Calculated properties

GGA-PBEsol predicts that MgAg2SiS4 (space group I-4) has a volume of 21.1 Å3/atom.
r2SCAN meta-GGA gives Hf3MoC4 (space group Cmmm) a volume of 11.8 Å3/atom.
r2SCAN meta-GGA predicts that CuGaAl (space group F-43m) has a volume of 15.6 Å3/atom.
vdW-DF3-opt2 gives Cs3Au2Br (space group Immm) (at 4 gigapascals) a volume of 35.3 Å3/atom.
HSE06 hybrid DFT predicts that YMgGa (space group P6_3mc) (at 4 gigapascals) has a volume of 21.4 Å3/atom. Experimentally, YMgGa (P-62m) at ambient pressure has a volume of 22.47 Å³/atom (293 K, diffraction).
MACE-MPA-0+D3(BJ) (machine-learned potential) gives MgZnSnO4 (space group Imma) a volume of 11.7 Å3/atom.
SevenNet-l3i5 (machine-learned potential) predicts that MgIn2GeO6 (space group R-3) has a volume of 11.5 Å3/atom.
SevenNet-0 (machine-learned potential) gives SnTaNbS4O2 (space group Cm) a volume of 20.5 Å3/atom.
r2SCAN meta-GGA predicts that AgAl2S3I (space group Cm) has a volume of 24.6 Å3/atom.
r2SCAN+D3(BJ) gives InGaS3 (space group Cmc21) a volume of 22.3 Å3/atom.
SOGGA11 gives Ta2NbSb (space group P4_2/mmc) a volume of 18.9 Å3/atom.
HSE06 hybrid DFT gives Ga2Al2In3P7 (space group Imm2) a volume of 22.5 Å3/atom.